{"compound": "C6N12O16", "space_group": "P2_1/c, monoclinic", "system": "P = 3 GPa", "experimental value": "C6N12O16 (P21/c): a = 9.667, b = 9.63, c = 9.056 Å (single crystal, 298 K, single-crystal X-ray diffraction, on the paper's own axes)", "method": "HSE06+D3", "cell length a [Å]": 9.215, "b [Å]": 9.061, "unit cell dimension c [Å]": 8.684, "density [g/cm^3]": 2.315, "⟨dNN⟩ [Å]": 1.246, "shortest center-to-vertex distance in the N coordination polyhedron [Å]": 1.199}